Simulation summary

Within DFT (PBEsol), ordered In<sub>0.5</sub>Al<sub>0.25</sub>Ga<sub>0.25</sub>Se (C2, No. 5) (remark: without LO-TO splitting) is found to have a top optical phonon of 370 cm⁻¹.

Experiment gives NiSi (Pnma) a highest zone-centre phonon of 398 cm⁻¹ (film, Raman scattering at room temperature). B20 NiSi (P2<sub>1</sub>3, No. 198) was studied in HSEsol (remark: without LO-TO splitting), where its top optical phonon equals 395 cm⁻¹.